Formula; Symmetry; Case; Functional; Result; measured
Ge3C5; P-43m, no. 215; substitutional Si impurity at the Ge site, sublattice concentration 1/24; PBE; "lattice parameter a 4.355 Å; mean dopant–neighbour distance over the 4 closest atoms 1.896 Å; volumetric strain based on volume per atom -0.461 %"; -
bismuth selenide Bi2Se3; Pnma, no. 62; -; LDA; "lattice parameter a 11.51 Å; unit cell dimension b 4.075 Å; c-axis lattice parameter 11.28 Å; density 8.224 g/cc; ⟨dNN⟩ 2.785 Å; minimum nearest-neighbour distance 2.737 Å"; "a = 11.83, b = 4.09, c = 11.62 Å (diffraction, on the paper's own axes); Bi2Se3 (R-3m): density 7.27 g/cm³ (solid at its melting point)"
VMoNi4 intermetallic; C2/m, no. 12; -; PBE; "lattice parameter a 4.452 Å; unit cell dimension b 7.658 Å; c-axis lattice parameter 4.450 Å; density 8.861 g/cc; ⟨dNN⟩ 2.538 Å; angle between the a and c axes of the conventional cell 109.5 degrees"; -
manganese zinc selenide MnZn5Se6; Pmm2, no. 25; -; PBE; "lattice parameter a 4.066 Å; unit cell dimension b 12.21 Å; c-axis lattice parameter 5.752 Å"; -
aluminum gallium arsenide AlGaAs2; Cm, no. 8; substitutional Hg impurity at the Ga site (site 3 of 3), sublattice concentration 1/9; PBEsol; "lattice parameter a 14.98 Å; unit cell dimension b 4.016 Å; c-axis lattice parameter 9.617 Å; mean dopant–neighbour distance over the 4 closest atoms 2.593 Å; volumetric strain based on volume per atom 0.959 %"; -
hafnium titanium oxide HfTi3O8; P2, no. 3; substitutional Nb impurity at the Ti site (site 2 of 3), sublattice concentration 1/6; r2SCAN; "lattice parameter a 4.669 Å; unit cell dimension b 5.592 Å; c-axis lattice parameter 5.021 Å; mean dopant–neighbour distance over the 6 closest atoms 2.018 Å; volumetric strain based on volume per atom 1.888 %"; -
Sb4S3Se3; Pm, no. 6; substitutional Te impurity at the Se site (site 5 of 6), sublattice concentration 1/12; PBE+D3(BJ); "lattice parameter a 11.16 Å; unit cell dimension b 3.926 Å; c-axis lattice parameter 11.44 Å; mean dopant–neighbour distance over the 3 closest atoms 2.924 Å; volumetric strain based on volume per atom 1.004 %"; -
tantalum tungsten selenide TaWSe4; P-6m2, no. 187; substitutional P impurity at the Se site (next to 3 W), sublattice concentration 1/16; PBE+D3(BJ); "lattice parameter a 3.354 Å; c-axis lattice parameter 12.55 Å; mean dopant–neighbour distance over the 3 closest atoms 2.420 Å; volumetric strain based on volume per atom -1.031 %"; -
PdTiMoS6; Cm; -; PBE+D3(BJ); "lattice parameter a 11.36 Å; unit cell dimension b 3.147 Å; c-axis lattice parameter 9.618 Å; density 4.668 g/cc; ⟨dNN⟩ 2.381 Å; angle between the a and c axes of the conventional cell 113.7 degrees"; -
HfSiC2; P63mc, no. 186; +0.8% biaxial strain in the (0001) plane, indexed on the ordered cell; PBEsol; "lattice parameter a 3.369 Å; c-axis lattice parameter 10.65 Å"; -
rock-salt PbS; -; substitutional Li impurity at the Pb site, sublattice concentration 1/16; PBEsol; "lattice parameter a 5.854 Å; mean dopant–neighbour distance over the 6 closest atoms 2.851 Å; volumetric strain based on volume per atom -2.428 %"; -
TiNbCN; P4/mmm, no. 123; -; r2SCAN; "lattice parameter a 3.098 Å; c-axis lattice parameter 4.361 Å"; -
AgAlSSe; R3m, no. 160; substitutional Zn impurity at the Al site, 7.69% Zn-doped, at a (0001) biaxial strain of +3% (ordered structure's axes); PBE; "lattice parameter a 4.208 Å; c-axis lattice parameter 19.61 Å; mean distance between the dopant and the closest atom 2.243 Å; volumetric strain based on volume per atom 0.139 %"; -
L12 TiPt3; Pm-3m, no. 221; substitutional Zn impurity at the Pt site, sublattice concentration 1/24; PBEsol; "lattice parameter a 3.895 Å; mean dopant–neighbour distance over the 12 closest atoms 2.748 Å; volumetric strain based on volume per atom -0.212 %"; -
Co4Cu3 intermetallic; P3m1, no. 156; substitutional Ni impurity at the Cu site (site 5 of 6), 16.7% Ni-doped; PBEsol; "lattice parameter a 2.467 Å; mean dopant–neighbour distance over the 12 closest atoms 2.471 Å; volumetric strain based on volume per atom -0.612 %"; -
scandium yttrium aluminum nitride ScYAlN3; P3m1, no. 156; substitutional Cd impurity at the Y site, sublattice concentration 1/4; LDA; "lattice parameter a 3.130 Å; c-axis lattice parameter 7.698 Å; mean dopant–neighbour distance over the 6 closest atoms 2.373 Å; volumetric strain based on volume per atom -1.087 %"; -